Computed values

Q: What does PBE+D3(BJ) give for VCl3 (space group R-3)?
A: The density of states N(E) averaged over approximately E$_{F}$ ± 0.2 eV is 0.946 states/eV per atom, the spin polarisation near the Fermi level is 100 % and the largest single-site spin moment (m$_{max}$) is 1.851 μB.

Q: What does PET-OMat-S (machine-learned potential) give for Sn$_{4}$Pt (space group Ccce)?
A: The V/N is 24.8 Å^3/atom.
Experimentally, it has a volume of 23.39 Å³/atom (diffraction).

Q: What does DFT-PBE give for a thin (100)-oriented layer of FeMnGe$_{4}$ (approximately 9 Å thick, with Sn on the outermost Ge sites)?
A: The density of states N(E) averaged over approximately E$_{F}$ ± 0.2 eV is 0.825 states/eV per atom, the spin polarisation near the Fermi level is -33.88 % and the largest single-site spin moment (m$_{max}$) is 2.673 μB.

Task: estimate the DFT (LDA) result for SiGe (space group C2/m) (remark: doubtful: it includes the strain energy of another functional's geometry).
Answer: formation enthalpy 0.02 eV/atom

Q: What does DFT-PBEsol give for orthorhombic NiSi (001) (space group Pnma) (d$_{slab}$ = 11.0 Å)?
A: The vacuum work function is 4.46 eV.
In experiments on NiSi (Pnma), the work function is 4.7 eV.

Q: What does rev-vdW-DF2 give for WSSe (space group Imm2)?
A: The calculated band-gap energy is 0.94 eV.
As measured, WSSe (P3m1) has an optical gap of 1.9 eV (film, 1 layer, 0 K, photoluminescence).

Q: What does HSE06@PBE give for the (11-20) surface of CuPt-ordered In2PAs (space group R3m) (8.5 Å film)?
A: The calculated minimum direct band gap is 1.602 eV.

Task: estimate the HSEsol result for ZnMg$_{3}$O$_{4}$ (110) (space group P4/mmm) (d$_{slab}$ = 8.5 Å).
Answer: calculated minimum direct band gap 4.434 eV